Simulation summary

According to strained cells' stresses (r2SCAN+rVV10), AgMg2InSe4 (Pmn21) (temperature: 600, bands: hse06, carriers: electrons, doping: 19) has a longitudinal elastic modulus (AMSET input) of 71 GPa.
At the DFT-r2SCAN level, Rb2CdSnTe4 (I-42m, #121) shows a net magnetization of 0.00 μB per atom.
According to DFT-r2SCAN, SnSe2 (Fd-3m, #227) (temperature: 600) has a κL along the highest-κ direction at 600 K (r2SCAN, BTE) of 1.87 W/m·K, a κL (avg., isotopically pure, 600 K, r2SCAN-BTE) of 1.88 W/m·K, a four-phonon scattering fraction for heat-carrying modes at 600 K from the Boltzmann transport equation with r2SCAN of 8.9 %, a Λ50 at 600 K (phonon BTE, r2SCAN) of 30.0 nm, a κ_lat along the a axis at 600 K from the phonon Boltzmann equation in r2SCAN of 1.87 W/m·K and a b-axis lattice thermal conductivity at 600 K from the Boltzmann transport equation with r2SCAN of 1.87 W/m·K.
At the DFT-r2SCAN level, a (131) slab of Fe2Co3Si (Cmmm, #65) shows an E_surf of 2.36 J/m².
According to DFT-r2SCAN, TiTaSi (Fmmm) has a density ρ of 9.04 g/cm^3, a formation energy with respect to competing phases of -11 meV/atom, a cohesive energy of 6.46 eV atom⁻¹ and a DOS at EF of 0.59 per eV per atom.
At the r2SCAN+D4 level, Sb10Te3 (R-3m, #166) shows a mean atomic volume of 31.6 Å3/atom. In experiments on it, the volume is 30.84 Å³/atom (293 K, diffraction).
According to DFT-r2SCAN, Zr4GeSb3 (Pm-3m, #221) has a formation energy per atom of -0.69 eV atom⁻¹.
According to DFT-HSE06, La3RhO6 (P21/c) has a computed Eg of 3.47 eV.
At the r2SCAN+rVV10 level, La6TcCo (P21/m, #11) shows a net magnetization of 0.00 μB per atom.
According to DFT-r2SCAN, DyZr3Ir2 (Pmc21, #26) has a shear modulus of 34 GPa and a Young's modulus of 93 GPa.
At the DFT-r2SCAN level, Zr2Cd (I4/mmm) shows a computed Eg of 0.00 eV.
At the evGW0 from r2SCAN level, brownmillerite Sr2In2O5 shows a lowest direct quasiparticle bandgap at the evGW₀ level of 3.07 eV.
At the DFT-r2SCAN level, HgGa4Sb4Te (Cm) shows a density ρ of 6.05 g/cm^3, a formation energy with respect to competing phases of 8 meV/atom and a cohesive energy of 2.65 eV atom⁻¹.
At the DFT-r2SCAN level, BiGe4Te5 (Immm, #71) shows a mean atomic volume of 28.1 Å3/atom.
According to r2SCAN+rVV10, a (110) slab of RbInTe2 (I4/mcm, #140) has an E_surf of 0.30 J/m².
According to DFT-r2SCAN, Mg7Sn (P-6m2, #187) has a density ρ of 2.66 g/cm^3, a formation energy with respect to competing phases of 54 meV/atom, a cohesive energy of 1.95 eV atom⁻¹ and a DOS at EF of 0.43 per eV per atom.
At the anisotropic Eliashberg theory in r2SCAN level, CaTi2Rh3 (P4/mmm, #123) shows a Tc (anisotropic Eliashberg, r2SCAN, any SOC correction included) of 0.0 K.
At the Meep, on r2SCAN with the gap of HSE06 level, K2Er2B2SeO10 (P21/c, #14) shows a polarization extinction ratio (PER) of the wire grid at 193 nm of 2.7 dB and a transmittance of the wire-grid polariser at a wavelength of 193 nm of 81 %.
According to DFT-r2SCAN, NiPdTe (P4/nmm, #129) has a ratio of the two largest principal plasma energies (smaller/larger) of 1, a solar absorptance of a flat surface of 41 %, a daylight transmittance at a film thickness of 10 nm of 40 %, a plasmonic FOM (−Re ε/Im ε) at 633 nm of 0.31, a reflectance at 633 nm of 51 % and a polarization-dependent reflectance difference (633 nm) of 12 points.
At the r2SCAN+rVV10 level, B2AsP (I-42d, #122) shows a shear modulus of 155 GPa and a Young's modulus of 351 GPa.
At the DFT-r2SCAN level, Hf4NbN4 (I4/m, #87) shows a majority-minus-minority spin polarisation of the current of 0.00 %, a minimum plasma frequency over all directions of 2.77 eV, a max. eigenvalue of the ωp tensor of 4.24 eV, a resistivity × mean free path (ρλ) of 17.6 10⁻¹⁶ Ω m², a resistivity–mean free path product along the most favorable axis of 14.2 10⁻¹⁶ Ω m² and a resistivity times electron mean free path along the axis where the product is largest of 33.6 10⁻¹⁶ Ω m².
According to DFT-r2SCAN, InGa2AlO6 (Pna21, #33) has a bulk modulus B of 181 GPa.
According to DFT-r2SCAN, SrLa2O4 (Fd-3m, #227) has a net magnetization of 0.00 μB per atom.
At the r2SCANh level, Sr3CaO4 (Pm-3m, #221) shows a computed Eg of 4.66 eV.
At the time-dependent r2SCAN level, Fe6Si2B (P-62m, #189) shows a main EELS peak energy (TDDFT) of 23.2 eV.
According to DFT-r2SCAN, the (221) surface of HfTi2Sn (Cmcm) has a workfunction of 4.04 eV.
At the DFT-r2SCAN level, BiMg2O4 (C2/m) shows a formation energy per atom of -2.04 eV atom⁻¹.
According to r2SCAN+rVV10, SmCuS2 (P21/c, #14) has a bulk modulus B of 88 GPa.
According to DFT-HSE06, Zr3Al2N (P4132, #213) has a cutoff MFP giving half of the total lattice thermal conductivity at 300 K by the BTE with the HSE06 hybrid functional of 68.8 nm and a proportion of heat-carrying phonon scattering due to 4-phonon interactions at 300 K (Peierls-Boltzmann equation, HSE06 hybrid functional) of 2.2 %.
According to an index that was given by hand, Tm5Pt2 (C2/c, #15) (gap: HSE06) (remark: with an index that was given by hand) has a two-pitch best-focus delta of the mask of 14.0 nm, a thickness for OD 3 at 193 nm of 63 nm, a contrast for dense lines and spaces on the mask of 93.2 %, a refractive index n of the film at 193 nm of 0.96 and a film extinction coefficient at 193 nm of 1.80.
At the r2SCAN+rVV10 level, CaB2C2 (I4/mcm, #140) shows a κ_lat along the a axis at 300 K from the phonon Boltzmann equation in r2SCAN of 46.66 W/m·K, a b-axis lattice thermal conductivity at 300 K from the Boltzmann transport equation with r2SCAN of 46.66 W/m·K, a phonon thermal conductivity along the c axis at 300 K from r2SCAN Boltzmann transport calculations of 15.59 W/m·K, a Λ50 at 300 K (phonon BTE, r2SCAN) of 26.2 nm, a κL (avg., isotopically pure, 300 K, r2SCAN-BTE) of 40.74 W/m·K and a four-phonon scattering fraction for heat-carrying modes at 300 K from the Boltzmann transport equation with r2SCAN of 7.0 %.
At the HSEsol level, Mg2CdZn2Se5 (Imm2) shows an εs of 8.1.